Calculated properties

crystal  space group  system  method  result  observed
HfN₅Ti₃Zr  R3m  C-for-N substitution (site 3 of 5), 20% C  DFT-PBEsol  density of states within about 0.4 eV of the Fermi level 0.343 states/eV per atom  -
L12 TaCo3  Pm-3m  Hf substituting for Ta, 1 in 8  r2SCAN+SOC  density of states within about 0.4 eV of the Fermi level 0.833 states/eV per atom  -
UAsTe  P4/nmm  -  PBEsol+SOC  density of states within about 0.4 eV of the Fermi level 1.865 states/eV per atom; largest spin moment on one atom 1.715 μB; largest orbital moment on one atom, in size 2.667 μB  UAsTe (I4/mmm): ordered moment 1.59 μB (for U, at liquid helium temperature, by neutron diffraction)
corundum-type vanadium(III) oxide  -  Mn-for-vanadium substitution, 25% Mn  SOGGA  density of states within about 0.4 eV of the Fermi level 0.707 states/eV per atom; spin polarisation near the Fermi level 68.06 %; net spin moment of the cell 9.991 μB; largest spin moment on one atom 4.178 μB  -
Mg3Y3IrAgCu  P3  neutral Mg vacancy, 27-atom cell  DFT-PBEsol  density of states within about 0.4 eV of the Fermi level 0.745 states/eV per atom  -
ruthenium(IV) oxide  Pa-3  Nb-for-Ru substitution, 1 in 8  DFT (LDA)  density of states within about 0.4 eV of the Fermi level 0.591 states/eV per atom  -
V₈W  I4/mmm  Nb-for-vanadium substitution (14-fold site), 1 in 24  WC  density of states within about 0.4 eV of the Fermi level 1.458 states/eV per atom  -
Al₅RhTi  P4/mmm  -  rVV10  density of states within about 0.4 eV of the Fermi level 0.403 states/eV per atom  -
NiPt₃Si₄Ta₄  P-43m  -  DFT-r2SCAN  density of states within about 0.4 eV of the Fermi level 0.803 states/eV per atom  -
η-Ni₃Ti  P6₃/mmc  -  LDA (VWN)  density of states within about 0.4 eV of the Fermi level 0.304 states/eV per atom  -
NiPTa  Pnma  -  DFT-HSE06  density of states within about 0.4 eV of the Fermi level 0.193 states/eV per atom  -
AlAuNb  I4mm  neutral vacancy on the Al sublattice, 27-atom cell  DFT-PBEsol  density of states within about 0.4 eV of the Fermi level 0.472 states/eV per atom  -